Simulation summary

formula & space group & system & method & remark & average volume per atom [Å3/atom] & expt. \\
\hline
Pb₂ZrSnO₆ & Pmm2 & - & PBE & - & 15 & - \\
Ba₂SnTiO₆ & P4/mmm & at 8 GPa & PBE & - & 13 & - \\
phase III potassium nitrate & - & +3% uniaxial strain along [1-100] & PBE & - & 17 & unstrained KNO3 (R3m): volume = 15.92 Å³/atom (diffraction) \\
CoPd & P6̄m2 & -1.5% uniaxial strain along [0001] & r2SCAN & - & 13 & - \\
SrSnZr₂O₆ & P4/mmm & - & PBEsol & - & 14 & - \\
Ti₃Nb₂VN₆ & Amm2 & - & r2SCAN & - & 10 & - \\
TaSiCSn & P3m1 & - & PBE & - & 16 & - \\
Ca₂AgSn & Amm2 & - & PBE & - & 28 & - \\
CsInTi₂O₆ & I4̄2m & at 4 GPa & PW91 & - & 12 & - \\
Sc2Ge2Te5 & P-3m1 & +0.75% biaxial strain in the (0001) plane & LDA & - & 27 & - \\
CoNi₂Si₆ & P3̄m1 & - & SevenNet-0 (machine-learned potential) & - & 13 & - \\
TiTaRuCu & P4mm & - & PBE & - & 15 & - \\
CoAg₃ & R3̄m & - & PBE & - & 16 & - \\
orthorhombic zinc monoantimonide & - & -2% uniaxial strain along [100] & r2SCAN & - & 24 & unstrained ZnSb (Pbca): volume = 24.41 Å³/atom (diffraction) \\
rock-salt LaAs & Fm-3m & at 3 GPa & PBEsol & - & 27 & LaAs (Fm-3m) at ambient pressure: volume = 29.09 Å³/atom (diffraction) \\
MgCdZn2S4 & P3m1 & +3% uniaxial strain along [0001] & MACE-MPA-0 (machine-learned potential) & - & 23 & - \\
brookite (titanium dioxide) & - & +1.6% biaxial strain in the (010) plane & GFN1-xTB (tight binding) & - & 10 & unstrained TiO2 (Pbca): volume = 10.72 Å³/atom (diffraction) \\
TiNbC₂ & R3̄m & - & MACE-MPA-0 (machine-learned potential) & - & 11 & - \\
K2LiScCl6 & Fm-3m & - & PBE & - & 26 & - \\
KRbAl₂Ge₂O₈ & P3 & +2% biaxial strain in the (0001) plane & SevenNet-0 (machine-learned potential) & - & 17 & - \\
ordered Mg₀.₅Zn₀.₅O & R3m & at 2 GPa & rigid-ion Morse (force field) & - & 12 & - \\
ScGaO₃ & R3c & - & SevenNet-l3i5 (machine-learned potential) & - & 11 & - \\
Cs₃Bi₇Se₁₂ & Cm & -1% uniaxial strain along [100] & PET-OMat-S+D3(BJ) (machine-learned potential) & - & 33 & unstrained Cs3Bi7Se12 (Cm): volume = 33.29 Å³/atom (293 K, diffraction) \\
Sc₂HfO₅ & Cmc2₁ & - & WC & - & 13 & - \\
Ti₃PtSi₄ & Pm & -2% uniaxial strain along [001] & PET-OMat-S (machine-learned potential) & - & 15 & - \\
Na₄CuPdF₈ & P1̄ & - & r2SCAN & - & 13 & - \\
AgCuCoSn & F4̄3m & - & LDA & doubtful & 14 & - \\
PtS2 & P-3m1 & +0.8% biaxial strain in the (0001) plane & LDA & - & 17 & unstrained PtS2 (P-3m1): volume = 18.26 Å³/atom (diffraction) \\
Ta₃Mo₃N₄ & P4mm & -0.5% uniaxial strain along [110] & SevenNet-0 (machine-learned potential) & - & 12 & - \\
Ti₂Ni₂GeSi & Pmn2₁ & - & LDA & - & 13 & - \\
ordered Mg₀.₇₅Zn₀.₂₅S & Pm3̄m & - & LDA & - & 16 & - \\
ordered Co₂Ge₀.₅Si₀.₅ & P6̄m2 & - & PET-OMat-S (machine-learned potential) & - & 11 & - \\